Relaxed structures from a DFT study of interstitial Mo in GeO2 (P42/mnm)

They can include metastable forms and reference structures, such as a clean host or a free molecule. Learned potentials proposed many of the starting structures, and made any amorphous part.

A periodic cell (Ge32MoO64, charge +4), relaxed in r2SCAN with forces of up to 0.24 eV/Å left:
97
Lattice="0 8.8233 -5.7402 8.8233 0 -5.7402 -8.8233 0 -5.7402" pbc="T T T"
O 1.006 7.897 -15.641
O -1.297 7.462 -14.353
O 1.327 5.731 -14.302
Ge 4.405 8.787 -14.321
O 0.873 3.628 -12.931
O -0.887 5.257 -12.912
Ge -2.173 6.617 -12.901
Ge 2.219 6.612 -12.894
O -3.528 7.993 -12.929
O 0.893 7.994 -12.893
O 5.309 7.964 -12.915
O 1.239 1.705 -11.51
O -1.308 3.007 -11.479
Ge -4.367 4.381 -11.488
Ge -0.023 4.443 -11.483
Ge 4.449 4.455 -11.476
O -3.082 5.796 -11.476
O 1.334 5.779 -11.479
O 5.745 5.776 -11.474
O -5.729 7.366 -11.496
O 3.098 7.447 -11.48
O -1.338 7.491 -11.472
Ge 4.415 8.784 -11.475
Mo -7.127 8.758 -11.334
O -3.52 3.562 -10.056
Ge 2.22 6.61 -10.063
Ge -2.255 2.265 -10.001
Ge 2.25 2.458 -9.986
O 0.861 3.626 -10.032
O 5.308 3.587 -10.048
O -5.202 5.188 -10.042
O 3.541 5.243 -10.034
O -0.886 5.254 -10.045
Ge -6.542 6.333 -9.957
Ge -2.169 6.618 -10.047
Ge 6.594 6.572 -10.01
O -3.545 7.996 -10.031
O 0.904 7.985 -10.044
O 5.311 7.971 -10.036
O -0.938 0.888 -9.885
O -5.668 3.052 -8.651
O -3.15 1.393 -8.559
O 1.346 1.384 -8.647
O 5.665 1.391 -8.65
O -1.347 3.072 -8.595
O 3.146 3.056 -8.562
O 7.468 3.075 -8.615
Ge -4.341 4.403 -8.582
Ge -0.033 4.421 -8.594
Ge 4.467 4.423 -8.627
Ge 8.789 4.411 -8.617
O 1.321 5.75 -8.643
O -3.064 5.773 -8.634
O 5.757 5.777 -8.58
O -5.712 7.396 -8.62
O 3.116 7.411 -8.615
O -1.294 7.457 -8.59
Ge 4.398 8.796 -8.624
Ge -0.019 0.034 -8.499
Ge 2.257 6.426 -7.254
O 3.548 0.827 -7.171
Ge -2.194 2.237 -7.166
Ge 2.208 2.194 -7.16
Ge 6.563 2.267 -7.211
Ge -6.573 2.412 -7.242
O -3.506 3.587 -7.157
O 0.884 3.568 -7.183
O 5.297 3.567 -7.168
O -5.271 5.247 -7.185
O 3.588 5.21 -7.176
O -0.859 5.266 -7.157
Ge -2.226 6.567 -7.201
O 1.024 7.957 -7.218
O -0.885 0.868 -7.129
O -5.459 0.754 -7.04
Ge 8.107 0.183 -5.752
Ge -4.224 0.026 -5.748
Ge 0.012 0.01 -5.716
O 5.89 1.249 -5.738
O -3.088 1.416 -5.729
O 1.339 1.359 -5.737
O 3.1 3.04 -5.743
O -5.685 3.097 -5.744
O -1.325 3.053 -5.73
Ge -0.001 4.379 -5.735
O 1.364 5.742 -5.731
O -1.366 7.387 -5.736
O -5.493 0.761 -4.416
O 3.558 0.838 -4.308
O -0.868 0.858 -4.304
Ge -2.19 2.225 -4.298
Ge 2.215 2.197 -4.322
O 0.891 3.574 -4.292
O -0.857 5.27 -4.31
Ge 0.033 0.009 -2.92
O 1.364 1.389 -2.844
O -0.942 0.897 -1.597

A periodic cell (Ge32MoO64, charge +4, atomic moments summing to 1.8 μB), relaxed in r2SCAN with forces of up to 0.28 eV/Å left:
97
Lattice="0 8.8233 -5.7402 8.8233 0 -5.7402 -8.8233 0 -5.7402" pbc="T T T"
O 0.961 7.907 -15.698
O -1.309 7.463 -14.362
O 1.334 5.741 -14.307
Ge 0.03 8.821 -14.28
Ge 4.404 8.799 -14.328
O 0.858 3.634 -12.929
O -0.886 5.265 -12.909
Ge -2.176 6.623 -12.902
Ge 2.217 6.604 -12.894
O -3.529 7.998 -12.928
O 0.897 7.975 -12.894
O 5.323 7.966 -12.907
O 1.241 1.716 -11.475
O -1.322 3.033 -11.474
Ge -4.389 4.4 -11.474
Ge 4.443 4.439 -11.474
Ge -0.015 4.457 -11.474
O -3.087 5.794 -11.474
O 1.341 5.773 -11.474
O 5.748 5.77 -11.474
O -5.692 7.339 -11.474
O 3.091 7.435 -11.474
O -1.342 7.493 -11.474
Mo -7.121 8.739 -11.476
Ge 4.387 8.743 -11.474
O -3.543 3.554 -10.057
Ge 2.217 6.604 -10.054
O 0.897 7.976 -10.055
Ge -2.235 2.32 -9.967
Ge 2.225 2.415 -9.988
O 0.856 3.632 -10.019
O 5.314 3.58 -10.05
O -5.232 5.2 -10.026
O -0.886 5.265 -10.039
O 3.553 5.25 -10.032
Ge -6.557 6.409 -9.963
Ge 6.596 6.543 -10.001
Ge -2.176 6.623 -10.047
O -3.529 7.998 -10.02
O 5.322 7.965 -10.041
O -0.884 0.943 -9.877
Ge 0.03 8.82 -8.668
O -3.131 1.393 -8.568
O 1.372 1.37 -8.626
O 5.693 1.393 -8.641
O -5.679 3.044 -8.635
O 3.143 3.045 -8.573
O -1.348 3.1 -8.573
Ge -4.365 4.404 -8.578
Ge -0.018 4.431 -8.59
Ge 4.459 4.404 -8.63
Ge 8.805 4.431 -8.618
O 1.337 5.739 -8.642
O -3.068 5.761 -8.636
O 5.754 5.761 -8.572
O -5.713 7.419 -8.599
O 3.109 7.42 -8.608
O -1.31 7.464 -8.587
Ge 4.405 8.799 -8.621
O 3.586 0.845 -7.153
O -0.862 0.857 -7.159
Ge -2.182 2.221 -7.161
Ge 2.214 2.197 -7.155
Ge 6.588 2.319 -7.24
Ge -6.597 2.416 -7.22
O -3.51 3.579 -7.158
O 0.891 3.567 -7.181
O 5.28 3.553 -7.151
O -5.271 5.249 -7.177
O 3.591 5.199 -7.182
O -0.849 5.269 -7.153
Ge 2.265 6.409 -7.245
Ge -2.227 6.543 -7.207
O 0.958 7.905 -7.25
O -5.462 0.755 -7.046
Ge -4.233 0.019 -5.734
Ge 0.012 0.01 -5.734
Ge 7.752 0.257 -5.734
O 5.994 1.189 -5.734
O -3.076 1.403 -5.734
O 1.352 1.35 -5.734
O -1.315 3.049 -5.734
O 3.094 3.046 -5.734
O -5.694 3.099 -5.733
Ge 0.016 4.376 -5.734
O 1.372 5.735 -5.734
O -1.336 7.371 -5.734
O -5.461 0.754 -4.42
O 3.585 0.844 -4.315
O -0.862 0.857 -4.309
Ge -2.182 2.222 -4.307
Ge 2.213 2.196 -4.313
O 0.89 3.567 -4.287
O -0.85 5.268 -4.315
O -1.348 3.1 -2.894
O 1.371 1.371 -2.842
O -0.884 0.943 -1.591

A periodic cell (Ge32MoO64, charge +2, atomic moments summing to 1.9 μB), relaxed in r2SCAN with forces of up to 0.34 eV/Å left:
97
Lattice="0 8.8233 -5.7402 8.8233 0 -5.7402 -8.8233 0 -5.7402" pbc="T T T"
O 1.013 8.053 -15.882
O -1.236 7.428 -14.392
O 1.287 5.779 -14.324
O -3.415 7.984 -13.039
O 0.861 3.64 -12.929
O -0.878 5.249 -12.909
Ge -2.138 6.59 -12.938
Ge 2.23 6.63 -12.91
O 0.905 7.998 -12.918
O 5.291 7.98 -12.916
O 1.259 1.551 -11.48
O -1.295 3.026 -11.48
O 3.071 3.114 -11.48
Ge -4.369 4.391 -11.48
Ge -0.003 4.438 -11.48
Ge 4.426 4.438 -11.481
O -3.078 5.815 -11.48
O 1.339 5.792 -11.48
O 5.739 5.784 -11.48
O -5.639 6.998 -11.48
O -1.34 7.492 -11.48
O 3.102 7.46 -11.48
Ge -3.915 8.709 -11.481
Ge 4.42 8.821 -11.48
Ge 8.633 8.817 -11.48
Ge -2.211 2.211 -10.051
O -3.492 3.569 -10.053
O 5.301 3.562 -10.056
O -0.878 5.249 -10.052
Ge 2.23 6.629 -10.05
O -0.882 0.827 -10.023
Ge 2.194 2.399 -9.973
O 0.861 3.64 -10.032
O -5.26 5.159 -10.02
O 3.554 5.262 -10.031
Ge -6.619 6.388 -10.013
Ge -2.138 6.59 -10.023
Ge 6.603 6.607 -10.036
O 0.905 7.997 -10.043
O 5.291 7.98 -10.044
O -3.415 7.984 -9.922
O -5.739 3.11 -8.664
O -5.742 7.431 -8.655
Ge 0.041 0.022 -8.597
Ge 4.388 0.02 -8.576
O -3.088 1.38 -8.613
O 1.295 1.429 -8.603
O 5.736 1.38 -8.607
O -1.319 3.043 -8.628
O 3.084 3.111 -8.557
Ge -4.356 4.396 -8.6
Ge -0.035 4.414 -8.593
Ge 4.467 4.396 -8.621
Ge 8.788 4.414 -8.628
O -3.056 5.767 -8.616
O 1.288 5.779 -8.637
O 5.768 5.767 -8.605
O -1.236 7.428 -8.569
O 3.082 7.431 -8.566
O -5.363 0.982 -7.318
O -0.875 0.835 -7.181
O 3.524 0.843 -7.155
Ge -2.171 2.224 -7.201
Ge 2.202 2.217 -7.158
Ge 6.612 2.211 -7.169
Ge -6.629 2.399 -7.247
O -3.523 3.563 -7.165
O 0.868 3.579 -7.179
O 5.331 3.569 -7.168
O -0.91 5.233 -7.173
O 3.565 5.16 -7.201
O -5.269 5.261 -7.19
Ge 2.205 6.388 -7.207
Ge -2.22 6.607 -7.185
O 1.013 8.054 -7.077
Mo -6.24 0.038 -5.74
Ge 0.017 0.017 -5.74
O 5.769 1.341 -5.74
O -3.007 1.411 -5.74
O 1.318 1.381 -5.74
O -1.319 3.035 -5.74
O 3.092 3.046 -5.741
Ge -0.044 4.374 -5.74
O 1.244 5.715 -5.74
O -1.338 7.423 -5.74
O -0.875 0.835 -4.3
O 3.524 0.842 -4.325
Ge -2.171 2.224 -4.28
Ge 2.202 2.217 -4.322
O 0.868 3.58 -4.301
O -0.91 5.233 -4.308
O -5.362 0.983 -4.162
Ge 0.042 0.023 -2.883
Ge 4.388 0.02 -2.904
O 1.295 1.429 -2.878
O -1.319 3.043 -2.853
O -0.882 0.827 -1.457

A periodic cell (Ge32MoO64, charge +6), relaxed in r2SCAN with forces of up to 0.18 eV/Å left:
97
Lattice="0 8.8233 -5.7402 8.8233 0 -5.7402 -8.8233 0 -5.7402" pbc="T T T"
O 1.064 8.082 -15.915
O -1.275 7.409 -14.381
O 1.245 5.801 -14.298
Ge -2.225 6.474 -12.991
O 0.797 3.659 -12.907
O -0.924 5.232 -12.931
Ge 2.21 6.634 -12.9
O -3.431 7.973 -12.922
O 0.899 8.038 -12.942
O 5.311 7.981 -12.9
O 1.253 1.412 -11.48
O -1.336 3.024 -11.48
O 3.024 3.035 -11.48
Ge -0.08 4.469 -11.48
Ge 4.382 4.476 -11.48
O -3.098 5.764 -11.48
O 1.26 5.841 -11.48
O 5.706 5.793 -11.481
O -5.615 7.269 -11.476
O -1.353 7.448 -11.48
O 3.073 7.473 -11.48
Ge -2.645 8.729 -11.481
Ge 8.61 8.777 -11.48
Ge -2.254 2.21 -10.05
O 5.252 3.612 -10.06
O 0.797 3.658 -10.053
Ge 2.21 6.635 -10.06
Ge 6.599 6.594 -10.056
O 5.311 7.981 -10.061
O -0.91 0.811 -10.026
Ge 2.09 2.467 -9.963
O -3.532 3.58 -10.026
O -5.299 5.209 -10.048
O -0.924 5.232 -10.03
O 3.469 5.234 -10.041
Ge -6.669 6.415 -9.966
Ge -2.225 6.475 -9.97
O -3.429 7.975 -10.039
O 0.899 8.039 -10.018
O 5.704 1.383 -8.655
O 1.245 5.801 -8.662
O 5.693 5.773 -8.652
O -5.723 7.423 -8.658
Ge -0.035 0.017 -8.596
O -3.119 1.383 -8.566
O 1.274 1.426 -8.618
O -1.317 3.025 -8.63
O -5.727 3.058 -8.623
O 3.095 3.058 -8.598
Ge -4.42 4.419 -8.602
Ge -0.056 4.42 -8.574
Ge 4.403 4.419 -8.619
Ge 8.768 4.421 -8.647
O -3.13 5.774 -8.569
O -1.274 7.41 -8.58
O 3.1 7.424 -8.562
Ge -4.357 8.775 -8.575
Ge 4.466 8.775 -8.646
Ge -6.733 2.469 -7.258
Ge 2.154 6.414 -7.255
O -5.385 0.839 -7.186
O 3.523 0.818 -7.205
Ge 2.232 2.212 -7.172
Ge 6.568 2.21 -7.171
Ge -2.222 2.357 -7.203
O -3.571 3.612 -7.161
O 0.9 3.597 -7.186
O 5.291 3.58 -7.195
O -5.354 5.234 -7.179
O -0.909 5.231 -7.157
O 3.525 5.21 -7.173
Ge -2.224 6.594 -7.164
O -1.018 0.764 -7.08
O 1.068 8.084 -7.041
Ge 4.395 0.008 -5.741
Mo -6.126 0.119 -5.744
Ge 0.176 0.056 -5.741
O 1.335 1.427 -5.74
O 5.728 1.354 -5.74
O -3.181 1.552 -5.74
O 3.108 3.023 -5.74
O -1.313 3.059 -5.74
Ge -0.002 4.386 -5.74
Ge 4.426 4.363 -5.74
O 1.308 5.772 -5.74
O -1.32 7.384 -5.741
O -1.018 0.765 -4.4
O -5.387 0.837 -4.298
O 3.522 0.818 -4.277
Ge 2.232 2.212 -4.309
Ge -2.222 2.357 -4.278
O 0.9 3.597 -4.294
O -0.909 5.231 -4.324
Ge -0.036 0.019 -2.886
O 1.274 1.426 -2.862
O -1.318 3.026 -2.851
O -0.909 0.811 -1.454

A periodic cell (Ge32MoO64, charge +3, atomic moments summing to 0.9 μB), relaxed in r2SCAN with forces of up to 0.61 eV/Å left:
97
Lattice="0 8.8233 -5.7402 8.8233 0 -5.7402 -8.8233 0 -5.7402" pbc="T T T"
O 1.052 8.071 -15.904
O -1.234 7.429 -14.396
O 1.283 5.78 -14.32
O -3.413 7.968 -13.057
O 0.844 3.647 -12.925
O -0.878 5.249 -12.913
Ge -2.129 6.576 -12.946
Ge 2.227 6.634 -12.909
O 0.899 8.001 -12.921
O 5.299 7.976 -12.907
O 1.283 1.53 -11.481
O -1.301 3.03 -11.481
O 3.07 3.096 -11.48
Ge -4.371 4.387 -11.48
Ge 4.425 4.441 -11.48
Ge -0.018 4.45 -11.48
O -3.086 5.826 -11.48
O 1.332 5.797 -11.48
O 5.742 5.78 -11.48
O -5.674 7.068 -11.48
O -1.365 7.507 -11.481
O 3.098 7.463 -11.48
Ge -3.801 8.671 -11.481
Ge 4.416 8.82 -11.48
Ge 8.641 8.803 -11.481
Ge -2.218 2.211 -10.052
O 5.295 3.559 -10.057
Ge 2.227 6.633 -10.052
O 5.299 7.976 -10.053
O -0.876 0.828 -10.03
Ge 2.162 2.427 -9.966
O -3.498 3.572 -10.05
O 0.844 3.647 -10.036
O -5.263 5.175 -10.026
O -0.878 5.249 -10.048
O 3.546 5.258 -10.033
Ge -6.631 6.389 -10.006
Ge -2.129 6.576 -10.015
Ge 6.61 6.6 -10.04
O 0.899 8.001 -10.039
O -3.413 7.968 -9.905
O -5.729 3.094 -8.655
O -5.737 7.431 -8.655
Ge 0.034 0.031 -8.596
Ge 4.407 0 -8.558
O -3.098 1.376 -8.604
O 1.29 1.435 -8.604
O 5.726 1.376 -8.617
O -1.321 3.044 -8.634
O 3.093 3.095 -8.566
Ge -4.359 4.403 -8.599
Ge -0.041 4.415 -8.585
Ge 4.464 4.402 -8.622
Ge 8.783 4.416 -8.636
O -3.053 5.765 -8.611
O 1.284 5.78 -8.641
O 5.77 5.765 -8.61
O -1.234 7.43 -8.565
O 3.086 7.431 -8.565
O -5.426 0.926 -7.294
Ge -6.661 2.427 -7.254
O -0.881 0.839 -7.179
O 3.526 0.837 -7.165
Ge -2.166 2.239 -7.204
Ge 2.204 2.213 -7.157
Ge 6.605 2.211 -7.168
O -3.528 3.56 -7.164
O 0.875 3.578 -7.182
O 5.325 3.571 -7.171
O -0.903 5.233 -7.167
O 3.562 5.176 -7.195
O -5.277 5.258 -7.188
Ge 2.193 6.389 -7.214
Ge -2.213 6.6 -7.181
O 1.052 8.072 -7.056
Ge 0.018 0.021 -5.74
Mo -6.173 0.075 -5.74
O 5.764 1.342 -5.74
O -3.012 1.421 -5.74
O 1.323 1.378 -5.74
O -1.318 3.04 -5.74
O 3.095 3.043 -5.74
Ge -0.032 4.37 -5.74
O 1.263 5.71 -5.74
O -1.326 7.414 -5.74
O -0.882 0.839 -4.302
O 3.526 0.836 -4.316
Ge -2.166 2.239 -4.277
Ge 2.204 2.214 -4.324
O 0.875 3.579 -4.298
O -0.903 5.233 -4.314
O -5.424 0.927 -4.187
Ge 0.034 0.031 -2.885
Ge 4.407 0 -2.923
O 1.29 1.435 -2.877
O -1.322 3.044 -2.847
O -0.876 0.828 -1.451

A periodic cell (Ge32MoO64, charge +5, atomic moments summing to 0.9 μB), relaxed in r2SCAN with forces of up to 0.24 eV/Å left:
97
Lattice="0 8.8233 -5.7402 8.8233 0 -5.7402 -8.8233 0 -5.7402" pbc="T T T"
O 0.905 7.893 -15.703
O -1.311 7.451 -14.377
O 1.333 5.75 -14.319
O 0.889 3.637 -12.914
O -0.883 5.259 -12.93
Ge -2.169 6.619 -12.903
Ge 2.193 6.614 -12.908
O -3.49 8.013 -12.938
O 0.889 8.002 -12.92
O 5.43 8.055 -12.823
O 1.267 1.637 -11.514
O -1.323 3.076 -11.478
Ge -4.357 4.377 -11.49
Ge 4.428 4.434 -11.476
Ge -0.012 4.473 -11.483
O -3.081 5.806 -11.475
O 1.317 5.805 -11.478
O 5.731 5.773 -11.474
O -5.662 7.386 -11.486
O 3.091 7.411 -11.481
O -1.321 7.479 -11.471
Ge 0.018 8.822 -11.451
Ge 4.257 8.782 -11.478
Mo -7.11 8.704 -11.321
O 5.449 8.071 -10.142
O -0.949 0.871 -10.031
Ge -2.183 2.367 -9.965
Ge 2.229 2.426 -10.002
O -3.501 3.59 -10.039
O 0.876 3.641 -10.045
O 5.329 3.598 -10.049
O -5.208 5.169 -10.044
O 3.523 5.232 -10.04
O -0.881 5.258 -10.026
Ge -6.515 6.341 -9.963
Ge 6.633 6.472 -10.005
Ge -2.16 6.623 -10.042
Ge 2.198 6.613 -10.048
O -3.505 8.019 -10.023
O 0.903 7.997 -10.01
O 1.314 1.385 -8.668
Ge -4.389 0.006 -8.611
Ge -0.052 0.038 -8.553
O -3.112 1.417 -8.579
O 5.689 1.414 -8.633
O -5.662 3.029 -8.643
O 3.15 3.024 -8.579
O -1.278 3.066 -8.566
Ge -8.812 4.409 -8.61
Ge -4.358 4.396 -8.575
Ge 0.017 4.429 -8.597
Ge 4.446 4.411 -8.637
O -3.092 5.796 -8.628
O 1.333 5.772 -8.624
O 5.725 5.796 -8.586
O -5.688 7.405 -8.617
O -1.292 7.442 -8.557
O 3.17 7.409 -8.633
Ge -4.378 8.806 -8.59
O 3.52 0.796 -7.2
Ge -2.175 2.237 -7.156
Ge 2.198 2.193 -7.173
Ge -6.582 2.383 -7.236
Ge 6.631 2.355 -7.244
O -3.485 3.599 -7.157
O 0.929 3.579 -7.181
O 5.317 3.593 -7.186
O -5.284 5.243 -7.182
O -0.839 5.217 -7.155
O 3.582 5.194 -7.175
Ge -2.188 6.473 -7.204
Ge 2.292 6.45 -7.25
O 1.022 7.98 -7.178
O -5.418 0.755 -7.064
O -0.888 0.852 -7.143
Ge -4.205 0.039 -5.752
Ge 7.103 0.109 -5.725
O -3.076 1.43 -5.729
O 1.348 1.352 -5.737
O 5.782 1.369 -5.738
O -1.287 3.035 -5.727
O 3.139 2.995 -5.746
O -5.686 3.072 -5.747
Ge 0.041 4.362 -5.735
O 1.387 5.764 -5.734
O -1.23 7.277 -5.736
O -5.471 0.753 -4.433
O -0.876 0.837 -4.279
O 3.534 0.812 -4.285
Ge -2.172 2.222 -4.304
Ge 2.208 2.199 -4.313
O 0.937 3.587 -4.294
O -0.836 5.221 -4.308
O -1.287 3.06 -2.899
Ge 0.004 0.018 -2.848
O 1.329 1.398 -2.829
O -0.968 0.865 -1.43

A periodic cell (Ge32MoO64), relaxed in r2SCAN with forces of up to 0.20 eV/Å left:
97
Lattice="0 8.8233 -5.7402 8.8233 0 -5.7402 -8.8233 0 -5.7402" pbc="T T T"
O 1.012 7.915 -15.573
O 1.338 5.76 -14.316
O -1.32 7.43 -14.342
Ge 0.03 8.799 -14.281
O 0.943 3.801 -12.98
O -0.911 5.252 -12.912
Ge -2.19 6.598 -12.907
Ge 2.219 6.607 -12.887
O -3.504 7.974 -12.927
O 0.881 7.95 -12.853
O 5.331 7.972 -12.879
O -1.334 3.022 -11.49
O 3.091 3.143 -11.503
Ge -4.395 4.415 -11.487
Ge -0.005 4.417 -11.504
Ge 4.42 4.418 -11.476
O -3.08 5.773 -11.475
O 1.344 5.776 -11.453
O 5.738 5.765 -11.473
O -5.69 7.391 -11.451
O -1.315 7.446 -11.479
O 3.108 7.449 -11.462
Ge 0.006 8.82 -11.457
Ge 4.413 8.815 -11.458
O 7.453 7.403 -11.439
Ge -4.159 8.786 -11.441
O -3.517 3.591 -10.052
O 0.819 3.585 -10.053
O -0.875 5.228 -10.052
Ge -2.254 2.235 -10.013
Ge 2.071 2.229 -10.031
O 5.306 3.572 -10.04
O -5.249 5.235 -10.042
O 3.552 5.265 -10.03
Ge -6.592 6.507 -9.973
Ge -2.13 6.588 -10.033
Ge 2.219 6.622 -10.039
Ge 6.565 6.59 -10.007
O -3.408 7.926 -10
O 0.89 7.973 -10.047
O 5.286 7.989 -10.009
O -1.019 0.832 -9.898
O -5.674 3.083 -8.691
Ge -4.451 0.02 -8.583
O -3.151 1.406 -8.561
O 5.687 1.399 -8.633
O 3.063 3.012 -8.63
O -1.339 3.064 -8.596
Ge -4.355 4.435 -8.595
Ge -0.007 4.409 -8.597
Ge 4.389 4.378 -8.624
Ge 8.795 4.453 -8.632
O 1.343 5.733 -8.634
O -3.043 5.758 -8.605
O 5.724 5.754 -8.582
O -5.656 7.383 -8.563
O -1.257 7.405 -8.59
O 3.112 7.435 -8.594
Ge -4.368 8.761 -8.573
O 1.237 1.387 -8.451
Ge -6.569 2.46 -7.261
O 0.96 7.96 -7.254
O 3.557 0.821 -7.165
Ge -2.18 2.216 -7.167
Ge 2.214 2.19 -7.161
Ge 6.573 2.215 -7.187
O -3.507 3.575 -7.166
O 0.892 3.595 -7.167
O 5.27 3.561 -7.179
O 3.533 5.229 -7.177
O -5.259 5.263 -7.183
O -0.865 5.256 -7.159
Ge 2.193 6.54 -7.202
Ge -2.194 6.595 -7.175
O -5.31 0.844 -7.076
O -0.92 0.801 -7.137
O -7.894 1.691 -6.391
Ge 8.424 0.107 -5.71
O -3.033 1.391 -5.72
O 1.327 1.365 -5.739
O 5.744 1.357 -5.719
O 3.096 3.05 -5.749
O -1.311 3.052 -5.728
Ge 0.01 4.41 -5.737
O 1.336 5.777 -5.724
Mo -6.906 0.236 -5.585
O -5.19 0.651 -4.322
O -0.878 0.828 -4.287
O 3.544 0.847 -4.302
Ge -2.176 2.223 -4.28
Ge 2.2 2.205 -4.346
O 0.887 3.601 -4.309
O -0.893 5.261 -4.312
O 1.365 1.401 -2.959
Ge 0.062 0.021 -2.868
O -1.309 3.046 -2.847
O -1.111 0.719 -1.534

A periodic cell (Ge32MoO64, charge +1, atomic moments summing to 0.9 μB), relaxed in r2SCAN with forces of up to 0.21 eV/Å left:
97
Lattice="0 8.8233 -5.7402 8.8233 0 -5.7402 -8.8233 0 -5.7402" pbc="T T T"
O 1.038 7.929 -15.595
O 1.327 5.769 -14.316
O -1.315 7.435 -14.349
Ge 0.02 8.799 -14.282
O 0.928 3.795 -12.985
O -0.913 5.255 -12.914
Ge -2.187 6.599 -12.907
Ge 2.22 6.607 -12.886
O -3.507 7.975 -12.93
O 0.885 7.958 -12.865
O 5.335 7.975 -12.88
O -1.339 3.026 -11.492
Ge -4.392 4.409 -11.486
Ge -0.014 4.421 -11.504
Ge 4.42 4.412 -11.473
O -3.082 5.779 -11.473
O 1.335 5.777 -11.456
O 5.735 5.768 -11.474
O 3.108 7.445 -11.464
O -1.317 7.45 -11.478
Ge 0.006 8.819 -11.46
Ge 4.412 8.812 -11.458
O -5.691 7.392 -11.446
Ge -4.142 8.783 -11.439
O 0.824 3.584 -10.054
O -0.875 5.226 -10.05
Ge -2.256 2.237 -10.015
Ge 2.102 2.274 -10.02
O -3.517 3.588 -10.05
O 5.303 3.57 -10.042
O -5.246 5.223 -10.039
O 3.541 5.252 -10.034
Ge -6.578 6.48 -9.964
Ge -2.13 6.586 -10.032
Ge 2.217 6.619 -10.042
Ge 6.567 6.592 -10.013
O -3.41 7.931 -9.994
O 0.896 7.98 -10.044
O 5.288 7.99 -10.011
O -0.983 0.846 -9.917
O -5.671 3.07 -8.686
Ge -4.453 0.011 -8.585
O -3.151 1.397 -8.561
O 5.685 1.397 -8.635
O 3.075 3.016 -8.623
O -1.341 3.059 -8.6
Ge -4.351 4.427 -8.59
Ge -0.012 4.408 -8.596
Ge 4.402 4.39 -8.625
Ge 8.784 4.457 -8.639
O 1.331 5.744 -8.631
O -3.046 5.759 -8.604
O 5.726 5.762 -8.586
O -5.65 7.377 -8.566
O -1.25 7.405 -8.585
O 3.11 7.427 -8.593
Ge -4.368 8.762 -8.571
O 1.257 1.382 -8.49
Ge -6.607 2.466 -7.277
O 3.554 0.818 -7.168
Ge -2.179 2.216 -7.169
Ge 2.213 2.186 -7.16
Ge 6.564 2.228 -7.191
O -3.513 3.568 -7.16
O 0.893 3.589 -7.173
O 5.27 3.566 -7.18
O -5.274 5.24 -7.176
O 3.537 5.225 -7.176
O -0.865 5.253 -7.158
Ge 2.201 6.522 -7.205
Ge -2.197 6.59 -7.175
O 0.982 7.995 -7.219
O -5.363 0.801 -7.056
O -0.911 0.808 -7.144
O -7.882 1.726 -6.29
O -5.738 3.1 -5.753
Ge 8.4 0.122 -5.738
O -3.038 1.393 -5.724
O 1.325 1.364 -5.741
O 5.753 1.35 -5.722
O -1.311 3.049 -5.73
O 3.097 3.044 -5.749
Ge 0.01 4.404 -5.739
O 1.339 5.778 -5.722
O -1.358 7.408 -5.706
Mo -6.9 0.216 -5.567
O -5.202 0.662 -4.331
O -0.878 0.829 -4.291
O 3.536 0.839 -4.297
Ge -2.175 2.223 -4.283
Ge 2.199 2.203 -4.345
O 0.887 3.602 -4.307
O -0.893 5.265 -4.32
Ge 0.055 0.016 -2.877
O 1.35 1.413 -2.937
O -1.318 3.052 -2.852
O -1.089 0.747 -1.549

A periodic cell (Ge32MoO64, charge +1, atomic moments summing to 0.9 μB), relaxed in r2SCAN with forces of up to 0.29 eV/Å left:
97
Lattice="0 8.8233 -5.7402 8.8233 0 -5.7402 -8.8233 0 -5.7402" pbc="T T T"
O 0.854 7.941 -15.773
Ge 0.001 4.458 -14.33
O 3.071 7.514 -14.316
O -1.428 7.601 -14.309
O 0.731 7.668 -13.037
O 0.853 3.551 -12.914
O -0.842 5.303 -12.9
Ge -2.226 6.609 -12.926
Ge 2.251 6.56 -12.915
O -3.566 7.954 -12.884
O 5.251 7.975 -12.895
Ge 0.031 0.016 -11.461
O -1.325 3.089 -11.461
O 3.066 3.097 -11.461
Ge -4.325 4.442 -11.462
Ge 0.016 4.407 -11.461
Ge 4.441 4.425 -11.462
O 1.379 5.724 -11.462
O -3.023 5.751 -11.462
O 5.783 5.782 -11.461
O 3.1 7.422 -11.462
O -5.736 7.541 -11.462
O -1.45 7.48 -11.461
O 7.463 7.539 -11.462
Ge 0.084 8.354 -11.462
Ge 4.422 8.82 -11.462
O -0.809 0.896 -10.025
Ge -2.165 2.214 -10.029
Ge 2.216 2.217 -10.031
O -3.472 3.581 -9.987
O 0.854 3.552 -10.009
O 5.284 3.554 -10.029
O -5.204 5.317 -10.035
O -0.842 5.303 -10.024
O 3.599 5.271 -10.024
Ge -2.227 6.608 -9.997
Ge 2.252 6.561 -10.01
Ge -6.552 6.659 -10.016
Ge 6.577 6.717 -10.018
O -3.567 7.954 -10.037
O 5.25 7.975 -10.029
O 0.738 7.674 -9.888
Ge -4.379 0.002 -8.568
Ge 0.048 0.013 -8.606
O -2.994 1.317 -8.587
O 1.425 1.298 -8.633
O -5.751 3.113 -8.582
O -1.31 3.076 -8.562
O 3.077 3.11 -8.601
Ge -4.386 4.43 -8.6
Ge 4.439 4.43 -8.581
Ge 0 4.458 -8.594
O -7.375 5.677 -8.634
O -3.067 5.785 -8.577
O 5.756 5.786 -8.606
O 3.073 7.512 -8.607
O -1.426 7.599 -8.614
O 1.445 5.681 -8.55
O -5.201 0.915 -7.154
O 3.664 0.873 -7.171
Ge -2.233 2.218 -7.176
Ge 2.405 2.187 -7.17
Ge 6.658 2.215 -7.154
O -3.542 3.551 -7.154
O 5.355 3.582 -7.195
O -5.224 5.272 -7.158
O -0.897 5.45 -7.223
Ge -2.247 6.716 -7.165
Ge 2.27 6.659 -7.166
O -0.692 0.923 -7.079
Ge -6.608 2.217 -7.149
O 3.616 5.315 -7.148
O 0.853 7.941 -7.15
O 0.744 3.776 -7.035
Ge -4.394 0.023 -5.721
O 1.543 0.513 -5.732
O -7.436 1.343 -5.721
O -2.989 1.331 -5.72
O 5.804 1.347 -5.721
Mo 0.492 2.188 -5.721
O 3.3 3.084 -5.722
O -1.361 3.157 -5.723
Ge -0.077 4.867 -5.722
O 1.413 5.877 -5.721
O -0.688 0.924 -4.362
O 0.737 3.776 -4.413
O -5.204 0.913 -4.289
O 3.663 0.871 -4.271
Ge -2.233 2.22 -4.266
Ge 2.403 2.184 -4.272
O -0.896 5.452 -4.221
Ge -4.38 0.004 -2.875
O -2.994 1.318 -2.857
O -1.309 3.075 -2.881
Ge 0.049 0.012 -2.837
O 1.427 1.294 -2.806
O -0.809 0.895 -1.418
